{"formula": "ZnCd3SeTe3", "sg": "R3m", "xc": "r2SCAN meta-GGA", "density [g/cc]": 5.603, "average nearest-neighbor distance ⟨dNN⟩ [Å]": 2.722, "unit-cell parameter a [Å]": 4.478, "length of lattice vector c [Å]": 44.25, "average nearest-neighbor distance at the 4-coordinate Zn site [Å]": 2.652}
{"formula": "Li2Nb2Se3S", "sg": "P3m1", "xc": "MS-PBEl", "harmonic average of the effective mass of holes over crystal directions [mₑ]": 0.667}
{"formula": "NiCu2", "sg": "P-3m1", "xc": "PBEsol+DMFT", "highest long-lived on-site d-electron moment in the paramagnetic (PM) phase [μB]": 0.201, "largest instantaneous d-shell magnetic moment [μB]": 1.002, "quasiparticle mass renormalization": 1.759}
{"formula": "Sn5Ge4Si", "sg": "R3m", "xc": "r2SCAN meta-GGA", "calculated VBM–CBM gap [eV]": 0.00}
{"formula": "BaHOCl", "sg": "P63mc", "xc": "r2SCAN+D3(BJ)", "remark": "without LO-TO splitting", "top zone-centre optical mode [cm-1]": 3773}
{"formula": "MgRhCu2", "sg": "I4/mmm", "xc": "SG4", "volume [A^3/atom]": 13.3}
{"formula": "HfMoGe", "sg": "Pnma", "case": "uniaxially strained by +1% along [010]", "xc": "DFT (PBEsol)", "remark": "without LO-TO splitting", "top zone-centre optical mode [cm-1]": 310}
{"formula": "Al2Se5", "sg": "I4/m", "case": "+0.5% biaxial strain in the (001) plane", "xc": "PBEsol+D3(BJ)-ATM", "E_strain [meV atom⁻¹]": 0.266, "avg. in-plane stress (+ = tension) [GPa]": 0.378}
{"formula": "HfMoGa", "sg": "I4mm", "xc": "HSE06 hybrid DFT", "Debye temperature (elastic) [K]": 338.2}
{"formula": "Sr4La2AlInO2", "sg": "I4/mmm", "xc": "DFT (PBEsol)", "c33 [GPa]": 104.5, "c44 [GPa]": 40.97, "Poisson's ratio (Hill)": 0.219, "longitudinal wave speed cL in a polycrystal [km s⁻¹]": 4.447, "polycrystalline shear wave velocity [km s⁻¹]": 2.668, "Debye temperature (elastic) [K]": 296.4}
{"formula": "Sr2Ru4Si2AsP", "sg": "Amm2", "case": "uniaxially strained by -2% along [010]", "xc": "MACE-MPA-0 (machine-learned potential)", "lowest optical phonon frequency at Γ (imaginary shown as negative) [cm-1]": 94.14}
{"formula": "MoNi", "sg": "P4/mmm", "case": "same cell size and shape as MoIr", "xc": "r2SCAN+rVV10", "remark": "doubtful", "magnetization M [μB/atom]": 0.45}
{"formula": "HfRh4Zn2Si", "sg": "P4/mmm", "xc": "WC", "calculated VBM–CBM gap [eV]": 0.00}
{"formula": "RuRh2Pt", "sg": "I-4m2", "xc": "r2SCAN+SOC", "volume [A^3/atom]": 14.0}
{"formula": "NiSnF6", "sg": "R-3", "case": "uniaxially strained by -1% along [0001]", "xc": "r2SCAN meta-GGA", "magnetization M [μB/atom]": 0.25}
{"formula": "AgSe2O5", "sg": "C2/c", "xc": "rVV10", "volume [A^3/atom]": 15.4}
{"formula": "GaGeP", "sg": "P3m1", "case": "under +3% shear between [0001] and [11-20]", "xc": "DFT (PBEsol)", "E_strain [meV atom⁻¹]": 2.702, "τ_shear [GPa]": 1.372}
{"formula": "SrAg5", "sg": "F-43m", "xc": "HSE06 hybrid DFT", "N(E) within ~0.4 eV of EF [states/eV per atom]": 0.376}
{"formula": "In3SnGe2Sb3", "sg": "R3", "xc": "HSE06 hybrid DFT", "E_form [eV atom⁻¹]": 0.07}
{"formula": "InSbSe3", "sg": "Cmc21", "case": "uniaxially strained by -1.5% along [100]", "experiment": "unstrained InSbSe3 (Pnma): band gap 0.92 eV (optical measurement)", "xc": "rVV10", "calculated VBM–CBM gap [eV]": 0.32}
{"formula": "HfTiN2S", "sg": "I4mm", "case": "(001)-plane biaxial strain: -1%", "xc": "GLLB-SC", "calculated Eg (direct) [eV]": 1.964}
{"formula": "TiSiO4", "sg": "Cmmm", "case": "P = 5 GPa", "xc": "revTPSS", "volume [A^3/atom]": 9.1}
{"formula": "GaBP2", "sg": "R3m", "xc": "DFT (PBEsol)", "bulk modulus B0 [GPa]": 111}
{"formula": "AlN", "sg": "Fm-3m", "experiment": "AlN (P63mc): volume 10.43 Å³/atom (diffraction)", "xc": "r2SCAN meta-GGA", "volume [A^3/atom]": 8.2}